Calculated properties

Crystal & Space group & System & Functional & Cell volume per atom [Å³ per atom] & experiment \\
\hline
cubic diamond (carbon) & - & - & r²SCAN & 6 & volume = 5.67 Å³/atom (323 K, diffraction) \\
C40 vanadium disilicide & - & - & PBEsol & 12 & volume = 12.82 Å³/atom (diffraction) \\
Hf1 N4 Ti3 & Pm$\bar{3}$m, No. 221 & - & PBEsol & 10 & - \\
zinc-blende indium monophosphide & - & - & PBE+D3(BJ) & 25 & volume = 25.41 Å³/atom (diffraction) \\
aluminium antimonide & F$\bar{4}$3m, No. 216 & (001) plane strained biaxially by +3% & PBE+SOC & 31 & unstrained AlSb (F-43m): volume = 28.86 Å³/atom (diffraction) \\
C3 Nb2 Ta1 & P$\bar{3}$m1, No. 164 & - & r²SCAN & 11 & - \\
c-boron monophosphide & - & - & PBE+D3(BJ) & 11 & volume = 11.77 Å³/atom (diffraction) \\
wurtzite zinc monoxide & P6$_{3}$mc, No. 186 & - & SevenNet-l3i5 (machine-learned potential) & 12 & volume = 11.90 Å³/atom (298 K, diffraction) \\
NbRu2Al & Fm-3m & at 9 GPa & LDA & 14 & NbRu2Al (Fm-3m) at ambient pressure: volume = 14.43 Å³/atom (diffraction) \\
B1 In1 P1 Sb1 & R3m, No. 160 & - & PBE+rVV10L & 22 & - \\
B2 NiAl & Pm-3m & - & PBE & 12 & volume = 11.96 Å³/atom (diffraction) \\
hexagonal close-packed osmium & - & (0001) plane strained biaxially by -1.6% & r²SCAN & 14 & unstrained Os (P63/mmc): volume = 13.98 Å³/atom (diffraction) \\
wurtzite aluminium nitride & - & (0001) plane strained biaxially by -1% & MEAM (force field) & 10 & unstrained AlN (P63mc): volume = 10.43 Å³/atom (diffraction) \\
Ba2 Cl1 N1 & R$\bar{3}$m, No. 166 & - & PBEsol & 27 & - \\
gamma-TiCu & P4/nmm, No. 129 & - & PBEsol & 14 & volume = 14.22 Å³/atom (diffraction) \\
fcc aluminium & - & (111) plane strained biaxially by -0.8% & AM05 & 16 & unstrained Al (Fm-3m): volume = 16.60 Å³/atom (diffraction) \\